{"compound": "pyrite-type SiP2", "space_group": "Pa-3", "method": "PBE+D3(BJ)", "calculated band gap Eg [eV]": 0.00, "measured": "SiP2 (phase not stated): band gap 2.0 eV"}
{"compound": "LiAg2Al", "space_group": "Fm-3m, no. 225", "system": "at the lattice parameters of LiAg2In", "method": "PBE", "calculated band gap Eg [eV]": 0.00}
{"compound": "FeMo2", "space_group": "P-3m1, no. 164", "system": "P-3m1 configuration, 42% heteroatomic pairs", "method": "PBEsol", "calculated band gap Eg [eV]": 0.00}
{"compound": "Si3C5", "space_group": "P-43m, no. 215", "method": "PBE", "calculated band gap Eg [eV]": 1.38}
{"compound": "AgMgGa2Ge2", "space_group": "P3m1, no. 156", "method": "AM05", "calculated band gap Eg [eV]": 0.00}
{"compound": "NbMoCo4", "space_group": "F-43m, no. 216", "system": "(001) biaxial strain, ε∥ = -3.6%, ε⊥ = 0", "method": "PBEsol", "calculated band gap Eg [eV]": 0.00}
{"compound": "WMo2", "space_group": "C2/m, no. 12", "method": "WC", "calculated band gap Eg [eV]": 0.00}
{"compound": "cubic CdSe", "space_group": "F-43m, no. 216", "system": "(111) biaxial strain, ε∥ = +1.5%, ε⊥ = 0", "method": "PBEsol0", "calculated band gap Eg [eV]": 1.68, "measured": "unstrained CdSe (zincblende, F-43m): band gap 1.7 eV (300 K)"}
{"compound": "GeS", "space_group": "R3m, no. 160", "method": "GW (G0W0@PBE)", "remark": "doubtful: the step to a band edge, which was taken from another method's bands, may not hold here", "calculated band gap Eg [eV]": 0.24, "measured": "GeS (Pnma): band gap 1.59 eV (single crystal, room-temperature absorption)"}
{"compound": "21R-SiC", "space_group": "R3m, no. 160", "system": "(0001) biaxial strain, ε∥ = +3.6%, ε⊥ = 0", "method": "GFN1-xTB (tight binding)", "calculated band gap Eg [eV]": 2.11, "measured": "unstrained SiC (21R, R3m): band gap 2.86 eV (exciton energy gap, at 4.2 or 6 K)"}
{"compound": "Al3P2Sb", "space_group": "P3m1, no. 156", "method": "r²SCAN", "calculated band gap Eg [eV]": 0.53}
{"compound": "Pb4SnSe5", "space_group": "R-3m", "system": "on the lattice of Pb4SnS5", "method": "PBEsol", "calculated band gap Eg [eV]": 0.00}